tetragonal Na₂TiWO₆ in P4/mmm, #123; WC; mean atomic volume: 11.6 A^3/atom
rhombohedral SnGe₂Si₂ in R3m, #160; PBE; mean atomic volume: 24.5 A^3/atom
rhombohedral MgIn₂As₂ in R-3m, #166; r2SCAN; mean atomic volume: 24.9 A^3/atom
Si7C6Ge in Imm2; PBE+D3(BJ); D(E) averaged from about 0.4 eV below to about 0.4 eV above EF: 0.072 states/eV per atom
Ge3N4 in P31c, -1.6% biaxial strain in the (0001) plane; PBEsol; reciprocal of the direction-averaged inverse hole effective mass: 1.446 m₀
B2 HfIr in Pm-3m; LAK (remark: doubtful); D(E) averaged from about 0.2 eV below to about 0.2 eV above EF: 0.944 states/eV per atom; average Fermi velocity: 5.313 10⁵ m/s
monoclinic Sr₂InTaO₆ in P2₁/c, #14; PBEsol; mean atomic volume: 13.4 A^3/atom [expt.: volume = 13.35 Å³/atom (diffraction)]
hexagonal NbFe₆Ge₆ in P6/mmm, #191, without spin polarization; revPBE (remark: doubtful); D(E) averaged from about 0.4 eV below to about 0.4 eV above EF: 1.474 states/eV per atom
rhombohedral Si₂CGe in R3m, #160; PBEsol; D(E) averaged from about 0.2 eV below to about 0.2 eV above EF: 0.240 states/eV per atom; average Fermi velocity: 8.282 10⁵ m/s
Mg2SiO4 in I4/mmm, at 2.5 GPa; PBE; volume change: -1.330 %
monoclinic TaPtTe₄ in C2/m, #12, at 4 GPa; PBE+D3(BJ); theoretical E_gap: 0.00 eV
tetragonal Sr₂TiSnO₆ in P4/mmm, #123; PBE (remark: doubtful: it includes the strain energy of another functional's geometry); formation energy: -2.57 eV per atom
rock-salt scandium monoselenide in Fm-3m, #225; PBE; D(E) averaged from about 0.2 eV below to about 0.2 eV above EF: 0.644 states/eV per atom; average Fermi velocity: 6.258 10⁵ m/s; GH: 39.03 GPa; Young's modulus (Voigt–Reuss–Hill average): 101.1 GPa; C11: 195.6 GPa; C12: 25.40 GPa
tetragonal ZrTiS₄ in P-4m2, #115; SevenNet-l3i5 (machine-learned potential); mean atomic volume: 20.3 A^3/atom
hexagonal SnSiO₄ in P6₃, #173; PBE; theoretical E_gap: 2.92 eV
rhombohedral ScGa₂AlO₆ in R3, #146; SevenNet-0 (machine-learned potential); GH: 82.48 GPa; Young's modulus (Voigt–Reuss–Hill average): 217.1 GPa; C11: 339.6 GPa; C12: 161.9 GPa; C13: 118.8 GPa; C33: 300.5 GPa
CdZnS2 in R3m; PET-MAD-S 1.6 (machine-learned potential) (remark: without LO-TO splitting); highest-frequency Γ mode without LO–TO splitting: 329 1/cm
ZrSSe, isolated sheet; rev-vdW-DF2 (remark: doubtful); ionisation energy: 6.13 eV
Ni3Sb in Pmmn, -1% uniaxial strain along [001]; PBE; mean atomic volume: 12.9 A^3/atom [expt.: unstrained Ni3Sb (Pmmn): volume = 13.02 Å³/atom (diffraction)]
antiperovskite Ti3InC in Pm-3m; WC; D(E) averaged from about 0.2 eV below to about 0.2 eV above EF: 0.678 states/eV per atom
orthorhombic GaAlP₂ in Pmn2₁, #31, in the GaAlAs₂ lattice; PBEsol; electron band mass: 0.11 m₀
trigonal SnSi₂Ge₃ in P3m1, #156, under biaxial strain of -1.6% in the (11-20) plane; PBE; energy relative to the unstrained structure: 5.591 meV/atom; mean in-plane stress (negative in compression): -2.058 GPa
orthorhombic GeSi₂O₆ in C222, #21, (001) plane strained biaxially by -2.25%, remaining dimensions unchanged; HSE06; theoretical direct gap Eg,dir: 6.742 eV
cubic EuCoZn₁₂ in Fm-3c, #226; PBE+U; a-axis lattice constant: 12.19 angstrom
monoclinic TaVSe₅ in Pm, #6, (001) plane strained biaxially by +2%, remaining dimensions unchanged; GLLB-SC; reciprocal of the direction-averaged inverse hole effective mass: 1.369 m₀
α-quartz silica in P3₂21, #154; SCAN; energy relative to the P213 phase: -10.95 meV/atom
Bi₂Sb₂SeTe₅, isolated sheet, uniaxial Δa/a0 = +3%, with a the shortest lattice vector; PBE+D3(BJ); energy relative to the unstrained structure: 4.789 meV/atom; uniaxial membrane stress (negative in compression): 1.619 N/m
monoclinic ZrCS in C2/m, #12, under biaxial strain of +2% in the (001) plane; PBE; distance from Zr to its farthest first-shell neighbor: 2.729 angstrom; strain perpendicular to the (001) plane: -1.265 %
trigonal Ge₂VBiS₅ in P3m1, #156, at 6 GPa; HSEsol; magnetization M: 0.22 μB/atom
trigonal SnSi₃C₄ in P3m1, #156, under biaxial strain of +3% in the (0001) plane; PBEsol; strain perpendicular to the (0001) plane: -0.750 %
L12 NbCo₃; PET-OMAD-S (machine-learned potential) (remark: without LO-TO splitting); highest-frequency Γ mode without LO–TO splitting: 255 1/cm
orthorhombic PrHoNi₂P₄ in Immm, #71; PBE; mean atomic volume: 17.2 A^3/atom